Rb2NaCrF6 (Fm-3m): theory against experiment

### Volume
| source | value | notes |
|---|---|---|
| PBE+U | 15.86 Å³/atom | calculated |
| DFT-PBEsol | 14.79 Å³/atom | calculated |
| DFT-HSE06 | 15.23 Å³/atom | calculated |
| r2SCAN+U | 14.8 Å³/atom | calculated |
| SevenNet-l3i5 (machine-learned potential) | 15.78 Å³/atom | calculated |
| SevenNet-0 (machine-learned potential) | 15.85 Å³/atom | calculated |
| r2SCAN+rVV10 | 14.46 Å³/atom | calculated |
| DFT-r2SCAN | 14.77 Å³/atom | calculated |
| DFT-PBE | 15.69 Å³/atom | calculated |
| lab | 14.91 Å³/atom | diffraction |

### Lattice constant a
| source | value | notes |
|---|---|---|
| DFT-PBE | 8.562 Å | calculated |
| PBE+U | 8.592 Å | calculated |
| DFT-r2SCAN | 8.393 Å | calculated |
| DFT-HSE06 | 8.477 Å | calculated |
| lab | 8.418 Å | diffraction |